Calculated properties

formula	symmetry	case	measured	method	remark	calculated direct band gap [eV]
GeTe	-	nanosheet, both in-plane lattice constants changed by -1.5%	-	HSE06@PBE	-	0.794
Sr2ZnWO6	P21/c	ε = +1.5% along [010], all other strain components zero	-	HSE06@PBE	-	5.144
CsLuC2O6	C2/c	+2% uniaxial strain along [100], other dimensions held	-	HSE06@PBE	-	6.726
SiSn	P63mc	-	-	DFT (PBEsol)	doubtful: the gap is so narrow that the bands may be crossed or inverted	0.040
InAlN2	P3m1	+3% uniaxial strain along [0001], other dimensions held	Al0.5In0.5N (alloy, wurtzite, P63mc): optical gap 2.56 eV (film, sputtered on sapphire, degenerate n-type 10^20-10^21 cm-3, Burstein-Moss shifted)	PBE+SOC	-	0.610
Y2GeSiO7	Cm	constrained to the La2GeSiO7 lattice	-	HSE06@PBE	-	5.495
GaAlO3	R3c	+3% uniaxial strain along [0001], other dimensions held	GaAlO3 (alloy, R-3c): band gap 6.45 eV (film, XPS energy-loss onset)	DFT (PBEsol)	-	3.636
orthorhombic tridymite (SiO2)	C2221	+2.4% biaxial strain in the (001) plane	unstrained SiO2 (P42/mnm): optical gap 8.75 eV (single crystal, 290 K, optical absorption threshold)	DFT (PBE)	-	5.442
Na2H2OS	Pm	uniaxial [001] strain of -0.8%	-	DFT (r2SCAN)	-	4.088
CaPbAl4S8	P422	-	-	HSE06@PBE	-	4.301
Zn2As3I	C2/c	ε = +1.5% along [010], all other strain components zero	-	HSE06@PBE	-	1.867
TaO2F	P42/mmc	(001) in-plane biaxial strain of +1.5%	unstrained TaO2F (Pm-3m): optical gap 4.1 eV (powder, diffuse reflectance)	HSE06@PBE	-	4.264
2H-WSe2	P63/mmc	at 1 GPa	WSe2 (2H, P63/mmc) at ambient pressure: smallest direct gap 1.71 eV (77 K, A exciton transition energy, exciton binding not added)	DFT-LDA	-	1.627
Zn3Ga2O6	R3m	-	-	DFT (PBE)	-	1.178
TlBr	Fm-3m	on the lattice of TlI	unstrained TlBr (Pm-3m): smallest direct gap 3.02 eV	DFT (PBEsol)	-	2.282
ZrO2	P42/nmc	+3.6% biaxial strain in the (001) plane	ZrO2 (tetragonal, P42/nmc): smallest direct gap 5.87 eV (film, nanostructure, 5 nm layers in Al2O3 nanolaminate, Al2O3 absorption subtracted, optical transmission and reflection)	HSE06@PBE	-	5.439